DFT results

Compound & Space group & Case & Theory & Remark & Result & observed \\
\hline
La$_{2}$CoCuSb$_{4}$ & P$\bar{4}$m2, #115 & - & PET-OMat-S (machine-learned potential) & - & minimum optical phonon frequency ω$_{min}$ at the Γ point (imaginary modes negative) 33.16 cm-1 & - \\
In2SeS & - & sheet, -1.2% biaxial strain in its plane & HSE06@PBE & doubtful & conduction band minimum below the vacuum level 4.2 eV & - \\
Ga5AlP6 & C222 & +1.2% biaxial strain in the (001) plane & DFT (PBEsol) & - & minimum optical phonon frequency ω$_{min}$ at the Γ point (imaginary modes negative) 95.67 cm-1; mean clamped-ion dielectric constant 10.33; directionally averaged long-wavelength refractive index 3.213 & - \\
HfNbTi$_{2}$O$_{8}$ & Cm, #8 & +1.6% biaxial strain in the (100) plane & DFT (PBEsol) & - & average volume per atom 13 Å³ per atom & - \\
Sr$_{2}$CaCl$_{6}$ & I4/mmm, #139 & on the lattice of Ba2CaCl6 & DFT (PBE) & - & theoretical E$_{gap}$ 3.6 eV & - \\
Al$_{2}$SbBi & Pm, #6 & - & PET-OMat-S (machine-learned potential) & - & total energy with respect to the Pm configuration with 44% unlike-atom pairs -1.085 meV atom⁻¹ & - \\
Ge3Si5 & P3m1 & - & GW (G₀W₀@PBE) & - & theoretical E$_{gap}$ 0.8 eV & - \\
HfSe2 & - & sheet, +2.4% uniaxial strain in its plane, at right angles to a shortest lattice vector & HSE06@PBE & - & theoretical min. direct gap 2.177 eV & - \\
W3S5Se & - & sheet, +2.25% uniaxial strain along a shortest lattice vector, other dimensions held & GFN1-xTB (tight binding) & doubtful & hole effective mass (harmonic mean over directions) 1.063 mₑ & - \\
gamma-titanium aluminide & P4/mmm, #123 & +2% uniaxial strain along [100], other dimensions held & EAM (force field) & - & minimum optical phonon frequency ω$_{min}$ at the Γ point (imaginary modes negative) 257.9 cm-1 & - \\
ordered Mg$_{0.5}$Zn$_{0.5}$Br$_{2}$ & Cmmm, #65 & - & PBE+D3 & doubtful & minimum optical phonon frequency ω$_{min}$ at the Γ point (imaginary modes negative) -27.29 cm-1 & - \\
Al$_{3}$Te$_{2}$S & I4/mmm, #139 & at 3 GPa & r2SCAN meta-GGA & - & DOS within ~0.2 eV of E$_{F}$ 0.367 states/eV per atom & - \\
yttrium nickelate (YNiO$_{3}$) & Pm$\bar{3}$m, #221 & at 3 GPa & DFT (PBEsol) & - & DOS within ~0.2 eV of E$_{F}$ 0.208 states/eV per atom & - \\
CdMnS$_{2}$ & C2/m, #12 & +1% biaxial strain in the (001) plane & DFT (PBE) & - & maximum distance from Cd to its first-shell neighbors 2.767 Å; (001) out-of-plane strain -0.744 % & - \\
CoNiSi$_{4}$ & I4$_{1}$/amd, #141 & -1.6% uniaxial strain along [110] & rSCAN & - & theoretical E$_{gap}$ 0.0 eV & - \\
ordered Cs$_{0.5}$Rb$_{0.5}$Cl & P$\bar{3}$m1, #164 & +2% biaxial strain in the (0001) plane & DFT (PBEsol) & - & static k value 6 & - \\
Li$_{2}$BiSbO$_{6}$ & R3, #146 & - & DFT (PBE) & doubtful & hole effective mass (harmonic mean over directions) 3.272 mₑ & - \\
HfZrSnS$_{6}$ & P3m1, #156 & +2.25% biaxial strain in the (0001) plane & PBE+D3(BJ) & - & (0001) out-of-plane strain -1.194 % & - \\
AlInO3 & P63/mmc & - & DFT (PBE) & - & minimum optical phonon frequency ω$_{min}$ at the Γ point (imaginary modes negative) 90.58 cm-1; mean clamped-ion dielectric constant 3.970; directionally averaged long-wavelength refractive index 1.992; double refraction (n$_{e}$ − n$_{o}$) -0.050 & - \\
wurtzite SiGe & P63mc & -0.75% uniaxial strain along [1-100] & PET-MAD-S 1.6 (machine-learned potential) & without LO-TO splitting & ω$_{max}$(Γ) 415 cm-1 & Si0.5Ge0.5 (diamond-type random alloy, Fd-3m): highest zone-centre phonon 490 cm⁻¹ (film, 300 K, Raman scattering) \\
TaWSi$_{4}$ & C2/m, #12 & -1.2% biaxial strain in the (010) plane & CHGNet 0.3.0 (machine-learned potential) & - & average volume per atom 14 Å³ per atom & - \\
Co$_{5}$Pt$_{2}$Cu & P3m1, #156 & +1.5% biaxial strain in the (0001) plane & EAM (force field) & - & average volume per atom 12 Å³ per atom & - \\
Fe$_{4}$CoNi$_{3}$ & P4mm, #99 & - & DFT (PBEsol) & - & net magnetic moment μ 1.6 Bohr magnetons per atom & - \\
NbReS4 & - & sheet, +1.2% biaxial strain in its plane & DFT (PBEsol) & - & minimum optical phonon frequency ω$_{min}$ at the Γ point (imaginary modes negative) 141.4 cm-1 & - \\
HfTiZr2S8 & C222 & - & DFT (PBE) & - & theoretical density 3.944 g/cm³; mean nearest-neighbor separation 2.477 Å; a-axis lattice constant 7.091 Å; b 11.14 Å; lattice constant c 7.093 Å; mean bond length between the S site and its 3 nearest neighbours 2.518 Å & - \\
wurtzite InAs & P63mc & - & HSE06 hybrid DFT & - & theoretical min. direct gap 0.261 eV & InAs (wurtzite, P63mc): band gap 0.48 eV (nanostructure, 10 K, polarized photocurrent spectroscopy) \\
L12 MnPt$_{3}$ & Pm$\bar{3}$m, #221 & no spin & DFT (PBEsol) & - & average volume per atom 14 Å³ per atom & MnPt3 (Pm-3m): volume 14.83 Å³/atom (diffraction) \\
HfSi$_{4}$C$_{5}$ & R3m, #160 & - & PET-OMat-S (machine-learned potential) & - & average volume per atom 12 Å³ per atom & - \\
ZrV$_{2}$N$_{3}$ & I4/mmm, #139 & - & PET-OMAD-S (machine-learned potential) & - & ΔH$_{f}$ -1.4 eV atom⁻¹ & - \\
Ba2VNbO6 & P4/mmm & +0.75% uniaxial strain along [001] & MS2 & doubtful & largest atomic spin magnetic moment 1.619 μB & - \\
ordered Hf$_{0.4}$Ti$_{0.6}$C & R$\bar{3}$m, #166 & -0.5% biaxial strain in the (0001) plane & DFT (PBE) & - & (0001) out-of-plane strain 0.280 % & - \\
ordered Sn$_{0.2}$Si$_{0.8}$C & Imm2, #44 & -0.5% biaxial strain in the (001) plane & GFN1-xTB (tight binding) & - & total energy per atom referenced to zero strain 0.603 meV atom⁻¹; average in-plane stress (tensile positive) -1.672 GPa & - \\